With PBEsol, we obtain for ZrSiO4 [I41/amd] (remark: doubtful) an average electron effective mass of 8.09 m_e.
Calculations on B2 AlRu with r2SCAN yield an atomic volume of 13 Å3/atom. Measurements on it find a volume of 13.39 Å³/atom (diffraction).